Computed values

## Ba2H3NO6 (P-62m), +1% uniaxial strain along [0001]
PBE+D4 results
volume: 14 Å³/atom
experiment: unstrained Ba2H3NO6 (P-62m): volume = 13.09 Å³/atom (150 K, diffraction)

## trigonal Se (P3221)
RPBE+D3 results
remark: doubtful: it relaxed to a cell whose proportions differ from the given one's by over 8%
volume: 28 Å³/atom
experiment: volume = 27.26 Å³/atom (diffraction)

## Al4 Ga1 In1 N6 (Cm), -0.75% uniaxial strain along [100]
PET-MAD-S 1.6 (machine-learned potential) results
volume: 11 Å³/atom

## I2 Mo1 P2 W1 (P-6m2)
rev-vdW-DF2 results
volume: 20 Å³/atom

## I4 Si1 (P-43m)
rev-vdW-DF2 results
volume: 43 Å³/atom
experiment: I4 Si1 (Pa-3): volume = 42.98 Å³/atom (diffraction)

## Ru1 Sn2 (I4/mcm), at 5 GPa
r2SCAN results
volume: 19 Å³/atom
experiment: Ru1 Sn2 (I4/mcm) at ambient pressure: volume = 19.37 Å³/atom (diffraction)

## wurtzite-derived MgGeN2, +0.75% biaxial strain in the (001) plane
PBEsol results
volume: 12 Å³/atom

## F1 Ge2 N1 (Pmn21)
rev-vdW-DF2 results
volume: 15 Å³/atom

## As2 Cd1 Si1 (P3m1)
LDA results
volume: 24 Å³/atom

## C3 Ge1 Pb4 (P3m1)
rVV10 results
volume: 23 Å³/atom

## L12 ScPt3 (Pm-3m)
LDA results
volume: 15 Å³/atom
experiment: volume = 15.45 Å³/atom (diffraction)

## β-Mo2N, -1.5% biaxial strain in the (001) plane
PBEsol results
volume: 12 Å³/atom
experiment: unstrained Mo2N (I41/amd): volume = 11.76 Å³/atom (diffraction)

## CsAgH4SO5 (Cm)
PBE results
volume: 15 Å³/atom

## Y2Bi2Se3Te3 (Cm), -4.5% biaxial strain in the (100) plane
MACE-MPA-0+D3(BJ) (machine-learned potential) results
volume: 29 Å³/atom

## Al1 In1 O3 (P63/mmc)
PBE results
volume: 11 Å³/atom

## Br1 Cl4 Na5 (R-3m)
PBE results
volume: 24 Å³/atom

## Ge3 Sn1 (R3m), +1.5% uniaxial strain along [11-20]
GFN1-xTB (tight binding) results
volume: 26 Å³/atom

## Al5 Ti3 (Pmmm)
r2SCAN results
volume: 16 Å³/atom

## Ga1 O3 Sc1 (I4/mcm)
PBEsol results
volume: 10 Å³/atom

## Nb1 O5 V1 (Cm), +0.8% biaxial strain in the (001) plane
PBEsol results
volume: 13 Å³/atom

## LuVCd (Fmm2)
MACE-MPA-0 (machine-learned potential) results
remark: doubtful: it relaxed to a cell whose proportions differ from the given one's by over 8%
volume: 21 Å³/atom

## Mg1 O2 Zn1 (R-3m)
PBE results
volume: 10 Å³/atom

## Hf4Zr3Mn (Pmm2)
PBE results
volume: 22 Å³/atom

## zinc-blende SnS
rVV10 results
volume: 35 Å³/atom
experiment: SnS (Pnma): volume = 24.19 Å³/atom (diffraction)